DFT results

When a neutral Sb vacancy (next to 3 Se and 3 Te) in Bi2Sb2SeTe5 (Cm, #8) (pure-element reservoirs, 30-atom supercell) is calculated with r2SCAN+rVV10 (remark: doubtful: it includes the strain energy of another functional's geometry), the formation enthalpy is 1.6 eV.
As measured, bulk TiO2 (rutile, P42/mnm) has a smallest direct gap of 3.2 eV. When the (110) surface of rutile TiO2 (P4_2/mnm, #136) (d_slab = 6.4 Å) is calculated with DFT (LDA), the calculated E_g^dir is 2.393 eV.
In experiments on KHF2 (I4/mcm), the volume is 13.68 Å³/atom (diffraction). We ran PBE+D3(BJ) on alpha-KHF2 (I4/mcm, #140) and found that its volume per atom is 14 Å3/atom.
We ran DFT-PBEsol on F on the O site in HfTiNO (R3m, #160) (doped with 14.3% fluorine) and found that its electronic DOS in a window of about ±0.4 eV centered on the Fermi energy is 0.438 states/eV per atom.